Calculated properties

Within PBE, Ir3 Ni1 Si4 (R3, #146) is found to have an enthalpy of formation of -0.54 eV atom⁻¹.
Within PBEsol, CoBi2SnO6 (R3) is found to have an enthalpy of formation of -1.26 eV atom⁻¹.
Within RPBE, ordered HfSe$_{1.25}$Te$_{0.75}$ (Cm, #8) (Cm ordering, 54% unlike pairs) (remark: doubtful: it includes the strain energy of another functional's geometry) is found to have an enthalpy of formation of -1.07 eV atom⁻¹.
Within MS2, Mo2 P4 Ta1 W1 (Pmm2, #25) (remark: doubtful: it includes the strain energy of another functional's geometry) is found to have an enthalpy of formation of -0.60 eV atom⁻¹.
Bi2 Fe1 O6 Sc1 (R3, #146) was studied in PBEsol (remark: doubtful: it includes the strain energy of another functional's geometry), where its enthalpy of formation equals -1.80 eV atom⁻¹.
ordered Mg$_{0.5}$Zn$_{0.5}$GeO$_{3}$ (R3, #146) was studied in BLYP, where its enthalpy of formation equals -1.81 eV atom⁻¹.
Au3 Cu1 Pd1 (P3m1, #156) was studied in PET-OMat-S (machine-learned potential), where its enthalpy of formation equals 0.15 eV atom⁻¹.
Within PBEsol, ordered Hf$_{0.75}$Ti$_{0.25}$O$_{2}$ (P$\bar{4}$3m, #215) is found to have an enthalpy of formation of -3.52 eV atom⁻¹.
LuSnAlC2 (P-4m2) was studied in optB88-vdW (remark: doubtful: it includes the strain energy of another functional's geometry), where its enthalpy of formation equals 0.86 eV atom⁻¹.
Within SevenNet-l3i5 (machine-learned potential), K1 La1 O6 Sn2 (P4/mmm, #123) is found to have an enthalpy of formation of -2.12 eV atom⁻¹.
Within r2SCAN, In$_{4}$Te$_{3}$ (tetraindium tritelluride) (R$\bar{3}$m, #166) (remark: doubtful: it includes the strain energy of another functional's geometry) is found to have an enthalpy of formation of -0.35 eV atom⁻¹. When In4Te3 (Pnnm) is measured, the formation enthalpy is -235.5 kJ/mol, or -0.3487 eV/atom (powder, 298.15 K, bomb calorimetry of the reaction with Te to InTe).
Li2Ga (P63/mmc) was studied in PBE, where its enthalpy of formation equals -0.21 eV atom⁻¹. In experiments on Li2Ga (Cmcm), the formation enthalpy is -0.255 eV per atom (by direct reaction calorimetry).
gamma-calcium orthosilicate (Pnma, #62) was studied in PBEsol, where its enthalpy of formation equals -3.17 eV atom⁻¹. As measured, it has a formation enthalpy of -539 kcal/mol (γ, single crystal, 298 K).
C1 Hf1 N4 Zr4 (Imm2, #44) was studied in PET-MAD-S 1.6 (machine-learned potential), where its enthalpy of formation equals -1.82 eV atom⁻¹.
Cr1 Ge2 O7 Sr1 (Cmcm, #63) was studied in PBE+U, where its enthalpy of formation equals -2.26 eV atom⁻¹.
Within PBEsol, TiNb7N8 (P2/m) is found to have an enthalpy of formation of -1.31 eV atom⁻¹.
Se2 Te5 Zn7 (R3m, #160) was studied in PET-OMat-S (machine-learned potential), where its enthalpy of formation equals -0.52 eV atom⁻¹.
A sheet of TiPbSe2Te2 was studied in r2SCAN, where its enthalpy of formation equals -0.55 eV atom⁻¹.
Al1 As5 In6 Sb2 (Cm, #8) was studied in r2SCAN, where its enthalpy of formation equals -0.35 eV atom⁻¹.
ordered Sn$_{1.5}$Ge$_{0.5}$C (P3m1, #156) was studied in PBE, where its enthalpy of formation equals 0.74 eV atom⁻¹.
Within MACE-MPA-0 (machine-learned potential), vacancy-ordered double perovskite potassium bromoplatinate (Fm$\bar{3}$m, #225) is found to have an enthalpy of formation of -1.16 eV atom⁻¹. Measurements on K2PtBr6 (Fm-3m) find a formation enthalpy of -1040 kJ/mol (single crystal, 298 K).
Ru3PtIrSi5 (P4mm) was studied in MACE-MPA-0 (machine-learned potential), where its enthalpy of formation equals -0.48 eV atom⁻¹.
cubic ZrO2 (Fm-3m) was studied in PBE, where its enthalpy of formation equals -3.37 eV atom⁻¹. In experiments on ZrO2 (phase not stated), the formation enthalpy is -258.2 kcal/mol, or -3.732 eV/atom (298 K).
ScGa2N3 (Imm2) was studied in PBEsol, where its enthalpy of formation equals -0.90 eV atom⁻¹.
Br1 Cl1 Cr1 (P4/nmm, #129) was studied in TPSS (remark: doubtful: it includes the strain energy of another functional's geometry), where its enthalpy of formation equals -0.42 eV atom⁻¹.
A 2D form of Pt1 S1 Se1 was studied in r2SCAN, where its enthalpy of formation equals -0.43 eV atom⁻¹.
Au1 In1 O1 (P4$_{2}$22, #93) was studied in PBE, where its enthalpy of formation equals -0.27 eV atom⁻¹.
Within LDA, Pd1 Si1 W1 (Cm, #8) is found to have an enthalpy of formation of -0.16 eV atom⁻¹.
Within WC, LaFe2Si2 (I4/mmm) (remark: doubtful: it includes the strain energy of another functional's geometry) is found to have an enthalpy of formation of -0.60 eV atom⁻¹.
Within PET-OMat-S+D3(BJ) (machine-learned potential), w-boron nitride (P6$_{3}$mc, #186) is found to have an enthalpy of formation of -1.35 eV atom⁻¹. Experimentally, it has a formation enthalpy of -262 kJ/mol (w-BN (wurtzitic), 298 K, derived from measured w-BN to h-BN transformation enthalpy, differential scanning calorimetry).
MgZnW2O8 (P2) was studied in RPBE (remark: doubtful: it includes the strain energy of another functional's geometry), where its enthalpy of formation equals -2.03 eV atom⁻¹.
Within PET-OMAD-S (machine-learned potential), a 2D form of LiAlI$_{4}$ (lithium aluminum iodide) is found to have an enthalpy of formation of -0.96 eV atom⁻¹.